Simulation summary

PBEsol predicts that SrS3 (Aea2) has a hole eff. mass (directional harmonic avg.) of 0.658 m₀.

LDA gives MgTaCoAu (P4mm) (remark: doubtful: it includes the strain energy of another functional's geometry) a formation energy of -0.21 eV/atom.

HSE06 gives LaInS2 (R-3m, #166) (-3% (0001) biaxial strain) an average volume per atom of 28.0 Å³/atom.

PET-OMat-S (machine-learned potential) predicts that TaSi5Ge6 (C222, #21) has a Hill-averaged shear modulus G_H of 33.79 GPa, an E_VRH of 87.26 GPa, a Poisson's ratio (Hill) of 0.291, a longitudinal sound velocity v_l (polycrystalline) of 4.996 km/s, a transverse elastic wave velocity in the polycrystal of 2.713 km/s and a θ_D from elastic constants of 317.7 K.

EAM (force field) gives Mo6PtNi2 (P-3m1, #164) (remark: without LO-TO splitting) a top zone-centre optical mode of 220 cm-1.

r2SCAN+SOC gives HfTi3P2 (I4mm, #107) a calculated VBM–CBM gap of 0.00 eV.

LDA gives FeAlSn (I4mm) (+2.25% biaxial strain in the (001) plane) a net magnetization of 0.31 Bohr magnetons per atom.

SCAN gives PbCd2SSe2 (Cm, #8) (remark: doubtful) a CBM effective mass of 0.73 m₀.

PBEsol gives iodide of Millon's base (Hg2NI) (with the lattice vectors of Hg2NBr) a calculated min. direct gap of 1.124 eV.

LDA predicts that Ca4Au4Si3Ge (R3, #146) has an average volume per atom of 21.5 Å³/atom.

SevenNet-0 (machine-learned potential) gives CaYB2S6 (R-3, #148) a wavenumber of the lowest-lying optical phonon at the Brillouin zone centre (negative if imaginary) of 10.11 cm-1.

SevenNet-0 (machine-learned potential) predicts that Ta4Ir (I4/m) has an elastic stiffness coefficient c44 of 35.44 GPa, a Poisson's ratio (Hill) of 0.444, a longitudinal sound velocity v_l (polycrystalline) of 3.785 km/s, a transverse elastic wave velocity in the polycrystal of 1.200 km/s and a θ_D from elastic constants of 156.7 K.

r²SCAN gives calcite-type FeBO3 a lattice parameter a of 4.624 Å, a c-axis length of 14.45 Å, a density ρ of 4.269 g cm⁻³ and a mean distance to the closest neighbouring atom of 1.509 Å. Experimentally, it has a = 4.626, c = 14.496 Å (calcite structure) and a density of 4.28 g/cm³ (trigonal, 298 K, X-ray density).

LDA predicts that CuTl5 (P4/mmm) has a calculated VBM–CBM gap of 0.00 eV.

B3LYP predicts that Ca2BO3F (R-3c, #167) (with the lattice vectors of Cd2BO3F) has a calculated VBM–CBM gap of 5.56 eV.

HSE06 predicts that BaSbO3 (C2/m, #12) (+0.75% uniaxial strain parallel to [001]) (remark: doubtful: the k-points may have missed a band edge, or a crossing of bands) has a calculated VBM–CBM gap of 1.57 eV. In experiments on unstrained BaSbO3 (breathing-distorted cubic perovskite, Fm-3m), the smallest direct gap is 2.54 eV (powder, 300 K, diffuse reflectance spectroscopy).

r²SCAN predicts that ScVTa2O8 (P2) (-3% biaxial strain in the (001) plane) has a maximum distance from O to its first-shell neighbors of 2.110 Å and a lattice strain perpendicular to the (001) planes of 2.711 %.

MACE-MPA-0 (machine-learned potential) predicts that RuCo2IrRh2Al6 (Fmm2) has a transverse elastic wave velocity in the polycrystal of 3.739 km/s and a θ_D from elastic constants of 527.0 K.

GFN1-xTB (tight binding) gives Ge6Si5C3 (Cm, #8) (at 8 GPa) a density of electronic states g(E) within roughly 0.4 eV on either side of the Fermi level of 0.098 states/eV per atom.

DD-r2SCANH gives C10H2CuF12O4 (P-1) (at 4 GPa) a largest single-site spin moment (m_max) of 0.797 Bohr magnetons.

PET-OMat-S (machine-learned potential) predicts that Mn2FeAs (F-43m, #216) (remark: without LO-TO splitting) has a top zone-centre optical mode of 260 cm-1.

PET-OMat-S (machine-learned potential) gives HfV3O6 (R-3) (remark: without LO-TO splitting) a top zone-centre optical mode of 735 cm-1.

PBE0 gives hexagonal Gd2O3 (P-3m1, #164) (+1.6% (11-20) biaxial strain) a net magnetization of 2.80 Bohr magnetons per atom.

LMBJ gives Mg2ZnHgSSe3 (Pm, #6) (at 4 GPa) a CBM effective mass of 0.21 m₀.

LDA gives AuCu (Pm-3m, #221) an average volume per atom of 13.9 Å³/atom. When AuCu (P4/mmm) is measured, the volume is 14.39 Å³/atom (diffraction).

HISS predicts that C14H16N2Te6 (P-1, #2) (at 4 GPa) has a calculated VBM–CBM gap of 0.76 eV.

PBEsol+SOC predicts that VInSbF6 (P3, #143) (parallel magnetic moments) has a largest single-site spin moment (m_max) of 2.578 Bohr magnetons and a maximum on-site orbital magnetic moment (absolute value) of 0.056 Bohr magnetons.

HSE06 predicts that CsCl-type PdIn has an average volume per atom of 17.5 Å³/atom.

r²SCAN predicts that BaPbF6 (R-3, #148) has an average volume per atom of 15.0 Å³/atom. In the lab, BaPbF6 (R-3m) shows a volume of 15.08 Å³/atom (diffraction).

LDA gives C11b Cr2Al (I4/mmm, #139) (at 6 GPa) a calculated VBM–CBM gap of 0.00 eV.

HISS predicts that FePtNi14 (Amm2) has a density of electronic states g(E) within roughly 0.4 eV on either side of the Fermi level of 0.273 states/eV per atom, an electron spin polarization in an energy window around E_F of -18.88 % and a largest single-site spin moment (m_max) of 3.428 Bohr magnetons.

HSE06 predicts that Ge2SeTe (Cm) has an average volume per atom of 25.4 Å³/atom.